Calculated properties

Within DFT-PBEsol, ReVS2Te2 (P-6m2) is found to have a calculated energy band gap of 0.00 eV.

Within DFT-PBEsol, V3Ag2S6Te (P-62m) (+1.2% uniaxial strain along [1-100]) is found to have a calculated energy band gap of 0.00 eV.

stannite SnCdCu2Se4 (I-42m) (+2% uniaxial strain along [110]) was studied in optB86b-vdW, where its calculated energy band gap equals 0.00 eV. When unstrained SnCdCu2Se4 (tetragonal, I-42m) is measured, the band gap is 0.96 eV.

BSb (F-43m) was studied in PW91, where its calculated energy band gap equals 0.75 eV.

Within DFT (LDA), InBN2 (R3m) is found to have a calculated energy band gap of 1.07 eV.

Within GW (G0W0 from PBE), 3R-MoTe2 (R3m) is found to have a calculated energy band gap of 0.98 eV. In the lab, MoTe2 (2H, P63/mmc) shows a band gap of 1.0 eV.

RuNi (R-3m) (+3.6% biaxial strain in the (0001) plane) was studied in DFT-r2SCAN, where its calculated energy band gap equals 0.00 eV.

TaScO4 (Cmmm) (on the lattice of AlTaO4) was studied in DFT-HSE06, where its calculated energy band gap equals 4.30 eV.